Calculations on Ti<sub>12</sub>GeW<sub>2</sub>O<sub>32</sub> (C2) with DD-r²SCANH with spin-orbit coupling yield a computed band gap of 4.10 eV.

With derived from HSE06, and from the study of doping limits (r²SCAN+rVV10, against HSE06's band edges), we obtain for LiAl5Sb4Te2 (C2) an energy span from the hole-doping limit to the electron-doping limit of 0.59 eV.

Calculations on MgZnSnO<sub>4</sub> (I-42d) (ion: Mn2+) with a hybrid's calculation of manganese's light (HSE06 ΔSCF on r²SCAN+U's structure, scaled to measurement) yield a Mn²⁺ emission energy of 2.45 eV.

With DFT-r2SCAN, we obtain for Ag<sub>3</sub>CdAl<sub>2</sub> (P-6m2) a shear modulus G of 40.9 GPa and a Young's modulus of 108 GPa.